| Compound | Symmetry | System | Functional | Remark | Result | observed |
|---|---|---|---|---|---|---|
| tetragonal Cu<sub>2</sub>HgSnS<sub>4</sub> | I-42m, tetragonal | - | B3LYP | - | calculated largest eigenvalue gap in the neighborhood of the Fermi level 0.835 eV; calculated energy gap between occupied and unoccupied states 0.835 eV | band gap = 0.83 eV (powder, UV/Vis/NIR diffuse reflectance) |
| trigonal ordered MoSe<sub>0.5</sub>Te<sub>1.5</sub> | P3m1, trigonal | - | r2SCAN0 | - | calculated largest eigenvalue gap in the neighborhood of the Fermi level 1.792 eV; calculated energy gap between occupied and unoccupied states 1.792 eV | - |
| rhombohedral KBr (potassium bromide) | R-3m, rhombohedral | -2.4% biaxial strain in the (111) plane | HSE | - | calculated largest eigenvalue gap in the neighborhood of the Fermi level 5.539 eV; calculated energy gap between occupied and unoccupied states 5.539 eV | unstrained KBr (Fm-3m): band gap = 7.4 eV |
| Sr2TlAsI2 | P-6m2 | under +0.75% of biaxial strain in the (0001) plane (on the ordered crystal's own axes) | HSE | - | calculated largest eigenvalue gap in the neighborhood of the Fermi level 0.768 eV; calculated energy gap between occupied and unoccupied states 0.768 eV | - |
| trigonal ordered In<sub>0.5</sub>Al<sub>0.5</sub>N | P3m1, trigonal | gallium-on-aluminum substitution (site 1 of 3), sublattice concentration 1/9 | PBE0@PBE | - | calculated largest eigenvalue gap in the neighborhood of the Fermi level 2.279 eV; calculated energy gap between occupied and unoccupied states 2.279 eV | In0.5Al0.5N (alloy, wurtzite, P63mc): optical gap = 2.56 eV (film, sputtered on sapphire, degenerate n-type 10^20-10^21 cm-3, Burstein-Moss shifted) |
| Al3P2As | C222 | neutral As-on-Al antisite (next to 2 As and 2 P), 24-atom cell | r²SCAN | - | calculated largest eigenvalue gap in the neighborhood of the Fermi level 0.524 eV; calculated energy gap between occupied and unoccupied states 0.000 eV | - |
| hexagonal WSSe | P-6m2, hexagonal | neutral selenium-on-sulfur antisite defect, cell size N<sub>atoms</sub> = 24 | GLLB-SC | - | calculated largest eigenvalue gap in the neighborhood of the Fermi level 1.270 eV; calculated energy gap between occupied and unoccupied states 1.270 eV | WSSe (P3m1): optical gap = 1.89 eV (film, 1 layer, 4 K, reflectance contrast and photoluminescence) |
| GeSi2N4 | P21/m | C substituting for N (site 3 of 4), 1 in 16 | HSE | - | calculated largest eigenvalue gap in the neighborhood of the Fermi level 2.645 eV; calculated energy gap between occupied and unoccupied states 2.133 eV; total spin moment per cell 1 Bohr magnetons; maximum site-projected spin moment 0.397 Bohr magnetons | - |
| hexagonal BiTeCl (bismuth tellurochloride) | P6<sub>3</sub>mc, hexagonal | neutral missing chlorine atom, +1.6% biaxial strain in the (0001) plane of the ordered structure, 24-atom supercell | HSE | doubtful | calculated largest eigenvalue gap in the neighborhood of the Fermi level 0.985 eV; total spin moment per cell 0.500 Bohr magnetons; maximum site-projected spin moment 0.099 Bohr magnetons | undoped BiTeCl (polar hexagonal layered, P63mc): band gap = 0.7 eV (optical spectroscopy) |
| monoclinic LaYTa<sub>2</sub>O<sub>8</sub> | P2, monoclinic | neutral oxygen self-interstitial, cell size N<sub>atoms</sub> = 24 | HSE06@PBE | - | calculated largest eigenvalue gap in the neighborhood of the Fermi level 5.830 eV; calculated energy gap between occupied and unoccupied states 5.830 eV | - |
| rhombohedral GaAlO<sub>3</sub> | R3c, rhombohedral | - | PBE0@PBE | - | calculated largest eigenvalue gap in the neighborhood of the Fermi level 6.435 eV; calculated energy gap between occupied and unoccupied states 6.435 eV | GaAlO3 (alloy, R-3c): band gap = 6.45 eV (film, XPS energy-loss onset) |
| K2AgAs | Cmcm | Sr substituting for K, 1 in 16 | optB88-vdW | - | calculated largest eigenvalue gap in the neighborhood of the Fermi level 0.950 eV; calculated energy gap between occupied and unoccupied states 0.000 eV | - |
| trigonal HfSeS | P3m1, trigonal | gallium-on-hafnium substitution (site 1 of 2), sublattice concentration 1/8 | HSEsol | - | calculated largest eigenvalue gap in the neighborhood of the Fermi level 0.483 eV; calculated energy gap between occupied and unoccupied states 0.000 eV | - |
| Sc2In2GaN5 | Cm | neutral In-on-Sc antisite (site 1 of 2), 30-atom cell | GGA-PBEsol | - | calculated largest eigenvalue gap in the neighborhood of the Fermi level 1.497 eV; calculated energy gap between occupied and unoccupied states 1.497 eV | - |
| orthorhombic YAlO<sub>3</sub> (yttrium orthoaluminate) | Imma, orthorhombic | neutral missing oxygen atom (5-fold site), cell size N<sub>atoms</sub> = 40 | HSE06@PBE | - | calculated largest eigenvalue gap in the neighborhood of the Fermi level 3.429 eV; calculated energy gap between occupied and unoccupied states 2.720 eV | - |
| In3GaN4 | Pm | Al substituting for Ga, 1 in 4 | r²SCAN | - | calculated largest eigenvalue gap in the neighborhood of the Fermi level 0.571 eV; calculated energy gap between occupied and unoccupied states 0.571 eV | - |